Simulation summary

At the LDA level, CuTiP2 (P4/nmm) (on the lattice of CuZrP2) (remark: doubtful: the average over energy may be far from the value at the Fermi level itself, and can even change the other way) shows a density of states within about 0.2 eV of the Fermi level of 0.407 states/eV per atom. At the rMS-RPBEl level, tetragonal In3IrAu2 (P4/mmm, #123) shows a density of states within about 0.2 eV of the Fermi level of 0.364 states/eV per atom. At the LDA level, orthorhombic Pt3Au (Cmmm, #65) shows a density of states within about 0.2 eV of the Fermi level of 1.180 states/eV per atom. At the vdW-DF-cx level, AgNi2Co3 (P4/mmm) shows a density of states within about 0.2 eV of the Fermi level of 1.286 states/eV per atom, a spin polarisation near the Fermi level of -77.51 % and a largest spin moment on one atom of 1.732 μB. According to AM05, TiFeCuIn (F-43m) (remark: not the ground state) has a density of states within about 0.2 eV of the Fermi level of 0.739 states/eV per atom, a mean Fermi velocity of 2.937 10⁵ m/s, a spin polarisation near the Fermi level of -0.03 % and a largest spin moment on one atom of 1.491 μB. According to GGA-PBEsol, orthorhombic Nb2CSi (Imm2, #44) (constrained to the W2CSi lattice) (remark: doubtful: the cells may differ in a second way, such as a distortion that only some of them made, so their differences needn't come from the stated change) has a density of states within about 0.2 eV of the Fermi level of 0.423 states/eV per atom, a mean Fermi velocity of 3.619 10⁵ m/s, a Drude plasma energy (mean over directions) of 3.711 eV and a resistivity times mean free path, ρλ (mean over directions) of 15.32 10⁻¹⁶ Ω m². At the r²SCAN level, hexagonal CaGe2Si2 (P6_3/mmc, #194) (remark: doubtful) shows a density of states within about 0.2 eV of the Fermi level of 0.272 states/eV per atom. According to rSCAN, Ba2Sr2Ag (P4/mmm) has a density of states within about 0.2 eV of the Fermi level of 0.955 states/eV per atom. At the GGA-PBEsol level, SrPtAl2 (R-3m) shows a density of states within about 0.2 eV of the Fermi level of 0.709 states/eV per atom, a mean Fermi velocity of 4.119 10⁵ m/s, a shear modulus (Hill average) of 36.61 GPa, a Young's modulus (Hill average) of 92.63 GPa, an elastic constant C11 of 181.5 GPa and an elastic constant C12 of 53.72 GPa. According to LDA, FeAl (Imma) (at 6 GPa) (remark: doubtful: the cells may differ in a second way, such as a distortion that only some of them made, so their differences needn't come from the stated change) has a density of states within about 0.2 eV of the Fermi level of 0.834 states/eV per atom, a mean Fermi velocity of 2.923 10⁵ m/s, a spin polarisation near the Fermi level of -39.12 % and a largest spin moment on one atom of 1.905 μB. Experimentally, FeAl (Pm-3m) at ambient pressure has an ordered moment of 0 μB (for Fe). According to optB88-vdW, hexagonal HfWSe2Te2 (P-6m2, #187) has a density of states within about 0.2 eV of the Fermi level of 0.394 states/eV per atom. According to r²SCAN, cubic NbTa2Mo (Fm-3m, #225) has a density of states within about 0.2 eV of the Fermi level of 1.070 states/eV per atom, a mean Fermi velocity of 6.032 10⁵ m/s, a Drude plasma energy (mean over directions) of 8.374 eV and a resistivity times mean free path, ρλ (mean over directions) of 4.965 10⁻¹⁶ Ω m². At the GGA-PBEsol level, LuGeTe (P4/nmm) (on the lattice of ScGeTe) shows a density of states within about 0.2 eV of the Fermi level of 0.447 states/eV per atom, a Drude plasma energy (mean over directions) of 5.427 eV, a Drude plasma energy (in the basal plane) of 6.187 eV, a Drude plasma energy (along c) of 3.436 eV, a resistivity times mean free path, ρλ (mean over directions) of 13.19 10⁻¹⁶ Ω m² and a resistivity times mean free path, ρλ (in the basal plane) of 10.68 10⁻¹⁶ Ω m². According to MS0, hexagonal YIn3 (P6_3/mmc, #194) (remark: doubtful) has a density of states within about 0.2 eV of the Fermi level of 0.383 states/eV per atom. According to r2SCAN+rVV10, rhombohedral IrPdO2 (R-3m, #166) has a density of states within about 0.2 eV of the Fermi level of 0.207 states/eV per atom and a mean Fermi velocity of 4.360 10⁵ m/s. According to GGA-PBEsol, rhombohedral LaCo2Ga (R-3m, #166) has a density of states within about 0.2 eV of the Fermi level of 1.071 states/eV per atom, a mean Fermi velocity of 2.520 10⁵ m/s, a spin polarisation near the Fermi level of -32.51 %, a shear modulus (Hill average) of 41.59 GPa, a Young's modulus (Hill average) of 108.7 GPa and an elastic constant C11 of 197.1 GPa.